Calculated properties

At the HSE06 level, NiAs-type CrSe in P63/mmc (remark: not the ground state) shows a largest on-site spin moment of 3.946 μ_B. Measurements on it find an ordered moment of 2.9 μB (powder, for Cr, in the basal plane, neutron diffraction).
According to SevenNet-l3i5 (machine-learned potential), TiTa<sub>2</sub>AlCo<sub>8</sub> in P3m1 has a formation enthalpy of -0.31 eV/atom.
At the MACE-MPA-0 (machine-learned potential) level, Sr<sub>2</sub>NbSnO<sub>6</sub> in P4/m (remark: without LO-TO splitting) shows a highest Γ-point phonon frequency of 553 cm⁻¹.
At the SevenNet-l3i5 (machine-learned potential) level, K<sub>6</sub>TaNbO<sub>16</sub> in C2 shows a bulk modulus B<sub>0</sub> of 31 GPa.
At the PBE level, α-cristobalite silica shows an average volume per atom of 15.4 Å³ per atom. When it is measured, the volume is 14.36 Å³/atom (301 K, diffraction).
At the MACE-MPA-0 (machine-learned potential) level, GeTa<sub>2</sub>C<sub>2</sub>Sn in P3m1 (+1% biaxial strain parallel to (0001)) shows an average volume per atom of 17.0 Å³ per atom.
At the PBEsol level, ZnCdSn<sub>2</sub>O<sub>6</sub> in R3 shows an average volume per atom of 12.2 Å³ per atom.
According to PET-OMat-S (machine-learned potential), La2MnCoO6 in R-3 has a bulk modulus B<sub>0</sub> of 152 GPa.
At the PET-MAD-S 1.6 (machine-learned potential) level, Sc<sub>2</sub>InGaO<sub>6</sub> in P-3m1 (+3% [11-20] uniaxial strain) shows a strain energy of 1.665 meV/atom and an axial stress under uniaxial loading (tensile positive) of 1.350 GPa.
According to PBEsol, Rh2O3(II)-type gallium(III) oxide has an average volume per atom of 9.4 Å³ per atom. Measurements on Ga2O3 (C2/m) find a volume of 10.44 Å³/atom (273 K, diffraction).
According to r2SCAN, Pd2Ni2GeSi3 in Pm has a density of electronic states g(E) within roughly 0.2 eV on either side of the Fermi level of 0.284 states/eV per atom.
At the r2SCAN level, MoAg in P4/nmm shows a density of electronic states g(E) within roughly 0.2 eV on either side of the Fermi level of 0.797 states/eV per atom and an average Fermi velocity of 4.218 10⁵ m/s.
At the LDA level, CsCl-type TiRu (remark: without LO-TO splitting) shows a highest Γ-point phonon frequency of 234 cm⁻¹.
At the SevenNet-0 (machine-learned potential) level, TiMoN<sub>2</sub> in R-3m (remark: without LO-TO splitting) shows a highest Γ-point phonon frequency of 590 cm⁻¹.
According to PET-MAD-S 1.6 (machine-learned potential), Ga<sub>3</sub>AlN<sub>4</sub> in Cm (+1% biaxial strain parallel to (100)) has an average volume per atom of 11.3 Å³ per atom.
At the r2SCAN level, L12 trinickel silicide shows an average volume per atom of 10.4 Å³ per atom.
At the SCAN level, AgAu<sub>2</sub>N in P4/mmm (+1% biaxial strain parallel to (001)) shows a lowest optical phonon frequency at Γ (imaginary shown as negative) of -34.80 cm⁻¹.
According to PBEsol, CaF2-type cobalt disilicide (-1.5% biaxial strain parallel to (111)) (remark: without LO-TO splitting) has a highest Γ-point phonon frequency of 362 cm⁻¹.
At the PBEsol level, bismuth monoselenide (BiSe) in P6<sub>3</sub>/mmc shows a density of electronic states g(E) within roughly 0.2 eV on either side of the Fermi level of 0.502 states/eV per atom and an average Fermi velocity of 8.049 10⁵ m/s.
At the r2SCAN level, Cr<sub>2</sub>SbTe in P-6m2 (+1.2% biaxial strain parallel to (0001)) shows a density of electronic states g(E) within roughly 0.2 eV on either side of the Fermi level of 0.295 states/eV per atom, an average Fermi velocity of 4.644 10⁵ m/s, a spin polarization around the Fermi energy of 92.58 %, a largest on-site spin moment of 3.682 μ_B, a strain energy of 2.426 meV/atom and an average in-plane stress (tensile positive) of 1.460 GPa.
At the revPBE+D3(BJ) level, InGaAl3P5 in Imm2 (remark: doubtful: it includes the strain energy of another functional's geometry) shows a formation enthalpy of -0.43 eV/atom.
According to LDA, Mg<sub>2</sub>ScGa<sub>3</sub>O<sub>8</sub> in R-3m has a calculated min. direct gap of 3.211 eV.
According to PBEsol, NaInSe<sub>2</sub> in R-3m has a unit-cell parameter a of 3.971 Å, a unit cell dimension c of 20.90 Å, a crystallographic density D<sub>x</sub> of 5.163 g/cm^3 and a mean NN distance of 2.822 Å. In the lab, NaInSe2 (R-3m) shows a = 3.972, c = 20.89 Å (CsCl2I type).
At the r2SCAN level, ZrVN<sub>2</sub> in R-3m (remark: doubtful: it includes the strain energy of another functional's geometry) shows a formation enthalpy of -1.51 eV/atom.